Simulation summary

With GGA-PBE, we obtain for ordered HgTe0.5S0.5 (P4/mmm) a DOS near EF (about ±0.2 eV) of 0.502 states/eV per atom and a mean carrier speed at the Fermi energy of 6.276 10⁵ m/s. With GGA-PBEsol, we obtain for η-AuSn4 (Ccce) (-0.5% biaxial strain in the (001) plane) a DOS near EF (about ±0.2 eV) of 0.438 states/eV per atom, a strain energy per atom of 0.471 meV per atom and a mean in-plane stress σ∥ (positive = tensile) of -0.548 GPa. Calculations on FeMn2CSn (P4/mmm) (-1.5% uniaxial strain along [100]) with GGA-PBEsol yield a DOS near EF (about ±0.2 eV) of 0.920 states/eV per atom, a spin polarization near EF of -10.56 % and a max. atomic spin moment ms of 1.374 μB. Calculations on ordered MnSe0.5Te0.5 (P-6m2) ((11-20) in-plane biaxial strain of +1%) with BLYP (remark: doubtful) yield a DOS near EF (about ±0.2 eV) of 0.101 states/eV per atom. Calculations on VHf2NbC4 (Pmmm) (-2% biaxial strain in the (001) plane) with TPSS yield a DOS near EF (about ±0.2 eV) of 0.367 states/eV per atom. Calculations on ordered NiAs0.5Sb0.5 (P-6m2) (at p = 2 GPa) with PBE+D2 yield a DOS near EF (about ±0.2 eV) of 0.500 states/eV per atom and a mean carrier speed at the Fermi energy of 5.994 10⁵ m/s. With GGA-PBE, we obtain for Pb3C2Ge (P3m1) (+0.75% biaxial strain in the (0001) plane) a DOS near EF (about ±0.2 eV) of 0.240 states/eV per atom, a strain energy per atom of 0.594 meV per atom and a mean in-plane stress σ∥ (positive = tensile) of 0.768 GPa. With GGA-PBEsol, we obtain for CaLi2 (I4/mmm) a DOS near EF (about ±0.2 eV) of 0.797 states/eV per atom. Calculations on CdSbTe3 (C2/m) with optB88-vdW (remark: doubtful) yield a DOS near EF (about ±0.2 eV) of 0.230 states/eV per atom. Calculations on ordered W0.5Mo0.5N (P3m1) with GGA-PBE yield a DOS near EF (about ±0.2 eV) of 0.353 states/eV per atom. With GGA-PBE, we obtain for TaW2 (I4/mmm) a DOS near EF (about ±0.2 eV) of 0.419 states/eV per atom, a mean carrier speed at the Fermi energy of 7.451 10⁵ m/s, a Drude ħω_p (rms average over x, y and z) of 6.531 eV, a ħω_p,ab of 6.720 eV, a bare c-axis plasma frequency ωp,c of 6.136 eV and a ρ0λ averaged over transport directions of 10.14 10⁻¹⁶ Ω m². With LDA, we obtain for VAu4 (I4/m) a DOS near EF (about ±0.2 eV) of 0.950 states/eV per atom, a spin polarization near EF of 75.03 % and a max. atomic spin moment ms of 1.737 μB. As measured, it has an ordered moment of 1 μB (for V, pulsed-field magnetization).